Crystal  Symmetry  Case  Method  Remark  Result  experimental value
(0001) β-tritin tetranitride surface  -  8.6 Å film  r2SCAN+rVV10  -  electron affinity χ 5.65 eV  -
YNbMo4  F-43m  -  GGA-PBE  -  D(E) averaged from about 0.4 eV below to about 0.4 eV above EF 0.651 states/eV per atom  -
AuHO2  Pmn21  sheet, 5 layers  DFT-LDA  doubtful  ionization potential (IP) 6.69 eV  -
TaHgS2  R-3m  (11-20) surface, 8.3 Å film  GGA-PBEsol  -  surface formation energy 0.58 J/m²  -
cubic Ta3Nb  Fm-3m, #225  -  optB88-vdW  doubtful: it includes the strain energy of another functional's geometry  mixing energy relative to Ta and Nb in the Im-3m structure -1.343 meV/atom  -
(11-20) rhombohedral KScSTe surface  R3m, #160  6.1 Å film  GGA-PBE  -  ionization potential (IP) 4.28 eV  -
CoNiAl2  P21  -  PET-OMat-S (machine-learned potential)  -  compression modulus 154 GPa  -
2H-tungsten(IV) telluride  P6_3/mmc, #194  nanosheet, 2 layers  GGA-PBE  -  ionization potential (IP) 4.62 eV  -
(100) monoclinic HfTiGe2Si2 surface  C2, #5  6.6 Å film  GGA-PBE  -  work function φ 4.13 eV  -
tetragonal YBaCuFeO5  P4mm, #99  N-on-O substitution (5-fold site), 5% N  GGA-PBEsol  -  length of lattice vector a 3.857 Å; c 7.470 Å; mean separation between the doped site and its nearest neighbour (NN) 1.716 Å; per-atom volume change ΔV/V0 -0.652 %  -
A15 Ti3Sb  -  neutral H interstitial, 32-atom cell, Ti-rich  PET-OMat-S (machine-learned potential)  -  energy of formation -0.70 eV  -
Ru4GeSi  Pmn21  -  MACE-MPA-0 (machine-learned potential)  -  compression modulus 290 GPa  -
rhombohedral GeBi2S2Te2  R3m, #160  nanosheet, 1 layer  HSE  doubtful: the step to a band edge, which was taken from another method's bands, may not hold here  calculated bandgap energy 0.31 eV  -
wolfram  -  slab model of the (110) surface, about 11 Å thick, with Ti for the outermost W  GGA-PBEsol  -  total magnetic moment per atom 0.15 μB per atom  -
orthorhombic In4AlGaP4As2  C222, #21  -  DFT-LDA  -  harmonic average of the effective mass of holes over crystal directions 0.118 m0; GH 35.81 GPa; Young's modulus E in the Hill approximation 92.17 GPa; maximum zone-centre vibrational frequency of the computational cell 390.1 cm-1  -
(110) zinc-blende SiGe surface  -  4.0 Å film, hydrogen-capped  GGA-PBE  -  distance between the slab's top and bottom atomic planes, not counting H 1.919 Å; minimum interatomic distance excluding H atoms 2.398 Å  -
monoclinic SnPt2S3Se3  Cm, #8  -  HSE06@PBE  -  calculated minimum direct energy gap 1.211 eV  -
(100) tetragonal bismuth oxyselenide surface  I4/mmm, #139  7.7 Å film  GGA-PBEsol  -  surface formation energy 0.57 J/m²  -
TaNbP2  P-6m2  (11-20) surface, 6.6 Å film  MACE-MPA-0 (machine-learned potential)  -  surface formation energy 2.05 J/m²  -
sillimanite (Al2SiO5)  -  Sn-on-Al substitution (4-fold site), 1 in 8  HSE06@PBE  -  calculated largest energy gap near the Fermi level 2.829 eV; calculated HOMO-LUMO gap 1.372 eV; total magnetic moment per cell 1 μ_B; largest on-site spin moment 0.224 μ_B  undoped Al2SiO5 (Pnma): band gap = 9.1 eV (single crystal, XPS valence edge plus core-level electron energy loss onset)
trigonal TiNbAlC  P-3m1, #164  N-on-C substitution (next to 6 Nb), 25% N  r²SCAN  -  D(E) averaged from about 0.4 eV below to about 0.4 eV above EF 0.342 states/eV per atom  -
hexagonal zirconium(III) nitride  P6_3/mmc, #194  neutral C interstitial, 36-atom cell, N-rich  GGA-PBEsol  -  energy of formation 4.66 eV  -
monoclinic Hf2S3O  P2_1, #4  -  GGA-PBE  -  length of lattice vector a 5.846 Å; unit-cell edge length b 5.986 Å; c 6.613 Å; density 6.764 g cm⁻³; average nearest-neighbour interatomic distance 2.298 Å; cell angle beta (conventional cell) 95.52 degrees  -
tetragonal CsRb4Ca2As3  I4/mmm, #139  -  GGA-PBE  -  V/N 37.9 Å³/atom  -